Compound & Space group & System & Method & Remark & Calculated electronic band gap [eV] & experiment \\
\hline
Cu$_2$PbO$_2$ & C2/c, #15 & - & PBE0 & - & 2.44 & band gap 1.7 eV (powder, optical measurement) \\
ε-iron monosilicide & P2$_1$3, #198 & under an applied pressure of 8 GPa & LDA & doubtful: the gap is so narrow that the bands may be crossed or inverted & 0.12 & FeSi (B20 (ε), P213) at ambient pressure: band gap 0.05 eV \\
Ba$_2$ZrSnO$_6$ & P4/mmm, #123 & - & r2SCAN+rVV10 & - & 4.01 & BaZr0.5Sn0.5O3 (alloy, Pm-3m): band gap 4.2 eV (UV-vis diffuse reflectance at room temperature) \\
HfZrS2Se2 & Cm & +1.5% uniaxial strain along [001] & GW (G₀W₀@PBE) & - & 1.21 & - \\
LuBiAl2O6 & P4/mmm & - & r2SCAN & - & 3.00 & - \\
In$_3$AlGa$_2$Sb$_6$ & P31m, #157 & - & SCAN & - & 0.00 & - \\
La2FeTiS6 & Fm-3m & at 4.5 GPa & PBEsol & - & 0.00 & - \\
zirconium(III) nitride & Fm$\bar{3}$m, #225 & same cell size and shape as TiN & AM05 & - & 0.00 & unstrained ZrN (phase not stated): band gap 0 eV (metallic, no gap) \\
SiGe & Cm & - & HSEsol & - & 0.43 & Si0.5Ge0.5 (alloy, amorphous): optical gap 1.43 eV (film, hydrogenated a-Si,Ge:H, about 50 at.% Ge, magnetron sputtered, Tauc plot) \\
Ga2PAs & Cm & -2% biaxial strain in the (100) plane & GW (G₀W₀@PBE) & - & 1.58 & unstrained Ga2PAs (alloy, F-43m): band gap 2.0 eV (300 K) \\
Sr$_4$Bi$_2$O & I4/mmm, #139 & - & PBE & - & 0.94 & - \\
PbSi4C2Ge3 & R3m & - & vdW-DF & - & 0.00 & - \\
BaSrZr2O6 & Amm2 & - & PBEsol & - & 3.21 & - \\
B2 caesium auride & - & - & HSE06@PBE & - & 1.14 & optical gap 2.6 eV (optical absorption) \\
ordered CsCl$_{0.5}$Br$_{0.5}$ & P4/mmm, #123 & +3.6% equibiaxial strain in (001), other strain components zero & PBE & - & 4.63 & - \\
WMoSeTe$_3$ & P3m1, #156 & -2.25% equibiaxial strain in (0001), other strain components zero & rev-vdW-DF2 & - & 0.61 & - \\
W$_2$MoS$_6$O$_3$ & Cmmm, #65 & under an applied pressure of 1 GPa & PBE & - & 0.00 & - \\
Ru2Ni & P4/nmm & +2% biaxial strain in the (100) plane & LDA & - & 0.00 & - \\
In$_2$AlP$_3$ & P3m1, #156 & - & HSE06 & - & 1.82 & - \\
Os & P63/mmc & at 7.5 GPa & LAK & - & 0.00 & Os (P63/mmc) at ambient pressure: band gap 0 eV (a metal, no gap) \\
ordered Ba$_{0.75}$Ca$_{0.25}$F$_2$ & Pm$\bar{3}$m, #221 & - & HSE06@PBE & - & 7.99 & - \\
ZrSiC$_2$ & P6$_3$mc, #186 & - & PBE0 & - & 2.23 & - \\
InGaPSb & P3m1 & +2% biaxial strain in the (0001) plane & PBE & - & 0.00 & - \\
ScBiFe$_2$O$_6$ & R3, #146 & - & HSE06 & - & 2.97 & - \\
Zr3GeO8 & Immm & -1% uniaxial strain along [010] & PBE0@PBE & - & 4.63 & - \\
LaCoAl$_2$ & Cmmm, #65 & - & PBE & - & 0.00 & - \\
CoNiGeSi & P2$_1$/m, #11 & (010) plane strained biaxially by +1% & PBE & - & 0.00 & - \\
BaPbTi$_2$O$_6$ & Pmm2, #25 & (100) plane strained biaxially by -3% & HSE06 & - & 3.62 & - \\
elpasolite Cs$_2$LiLuCl$_6$ & - & under an applied pressure of 1.5 GPa & HSE03 & - & 6.40 & - \\
InAlO$_3$ & Cm, #8 & - & PBE0@PBE & - & 4.15 & - \\
NbSn$_3$Se$_8$ & P$\bar{6}$m2, #187 & +1.2% uniaxial deformation along [11$\bar{2}$0] & rev-vdW-DF2 & - & 0.00 & - \\
ordered KCl$_{0.5}$Br$_{0.5}$ & C2/m, #12 & - & PBEsol & - & 4.53 & - \\